Calculated properties

PbSn3S8 (R-3) / PBEsol / volume: 26 Å³/atom
InPdPtLa (R3m) / PET-OMat-S (machine-learned potential) / volume: 23 Å³/atom
Al3Au5PdZr3 (Imm2) / PET-OMAD-S (machine-learned potential) / volume: 17 Å³/atom
AuNa2Cl (Fm-3m) / HSE06 / volume: 24 Å³/atom
Al2SbBi (I-42d) / PBEsol / volume: 31 Å³/atom
Cs2Li4Br5Cl (I-42m), at 1.5 GPa / r²SCAN / volume: 27 Å³/atom
TiIr (Cmmm), -0.75% biaxial strain in the (001) plane / vdW-DF-C09 / volume: 15 Å³/atom [experiment: unstrained TiIr (P4/mmm): volume = 15.21 Å³/atom (diffraction)]
InBa2O3Br (P4/nmm), under biaxial strain of +1% in the (001) plane / PBEsol / volume: 20 Å³/atom
InBa3O (Pm-3m), under biaxial strain of +2% in the (001) plane / PBEsol / volume: 32 Å³/atom
hexagonal CoMnGe (P63/mmc), +1.5% axial strain in the [11-20] direction / PBEsol / volume: 12 Å³/atom
MgCd2Zn4O7 (Cm) / r²SCAN / volume: 11 Å³/atom
Ruddlesden-Popper TiSr2O4 (I4/mmm), under biaxial strain of +0.5% in the (110) plane / PBEsol / volume: 14 Å³/atom [experiment: unstrained TiSr2O4 (I4/mmm): volume = 13.58 Å³/atom (diffraction)]